DFT results

Formula	Symmetry	System	Functional	Remark	Result	experiment
alpha-bismuth trifluoride	-	-	PBEsol	-	atomic volume 11.5 Å³ per atom	volume 12.10 Å³/atom (295 K, diffraction)
C2GeSn3	P3m1	-	MACE-MPA-0 (machine-learned potential)	-	elastic constant C11 108.7 GPa; elastic constant C12 59.29 GPa; elastic constant C13 57.06 GPa; elastic constant C33 109.4 GPa; elastic constant C44 -12.91 GPa	-
PZT 50/50	P4mm	-	PBEsol	-	formation energy from the elements -2.48 eV per atom	-
Cu2GaO4Sc	P-3m1	external pressure of 6 GPa	WC	-	theoretical band gap Eg 1.21 eV	-
CoCuSc2V2	P4/mmm	-	PBEsol	-	near-Fermi-level density of states (DOS, window half-width ≈ 0.2 eV) 0.806 states/eV per atom; DOS spin polarization near EF 1.07 %; largest atomic spin magnetic moment 0.676 Bohr magnetons	-
NaNbSe2	P63/mmc	-	optB88-vdW	-	atomic volume 20.9 Å³ per atom	volume 20.10 Å³/atom (diffraction)
BiO6Sr2Ta	Pmm2	-	PBEsol	-	mass per unit volume 6.590 g/cc; mean nearest-neighbor separation 2.089 Å; a-axis lattice constant 3.969 Å; b 7.799 Å; c-axis lattice parameter 5.383 Å; Sr-site bond length averaged over the 8 nearest neighbours 2.763 Å	-
InSc2AlN4	P2/m	-	PBE	-	θD from elastic constants 694.6 K	-
LaGaSe3	Pm-3m	-	PET-OMAD-S (machine-learned potential)	-	formation energy from the elements -0.81 eV per atom	-
Al3O6Sc	Cm	-	MACE-MPA-0+D3(BJ) (machine-learned potential)	-	Voigt–Reuss–Hill shear modulus 65.34 GPa; Hill-averaged Young's modulus 175.3 GPa	-
HfO6SnSr2	Fm-3m	-	r2SCAN	doubtful	directionally averaged hole effective mass (harmonic mean) 1.218 m_e	-
GeSiV	I4mm	-	PBE	-	near-Fermi-level density of states (DOS, window half-width ≈ 0.2 eV) 0.435 states/eV per atom; Fermi-surface average of vF 4.768 10⁵ m/s	-
AlIn3O6	R3	(10-10)-plane biaxial strain: -3%	PBE	-	electron effective mass m* 0.21 m_e	-
Ge3Si2C3	Pm	+0.8% biaxial strain in the (100) plane	PBEsol	-	a-axis lattice constant 4.797 Å; b 3.376 Å; c-axis lattice parameter 6.847 Å; mass per unit volume 4.643 g/cc; mean nearest-neighbor separation 1.860 Å; shortest C nearest-neighbour distance 1.550 Å	-
Ba2Mn2OSb2	P63/mmc	-	AM05	-	near-Fermi-level density of states (DOS, window half-width ≈ 0.4 eV) 0.480 states/eV per atom; DOS spin polarization near EF -48.16 %; largest atomic spin magnetic moment 4.180 Bohr magnetons	-
Ga2AlAsSb2	P3m1	-	PBEsol	-	theoretical band gap Eg 0.18 eV	-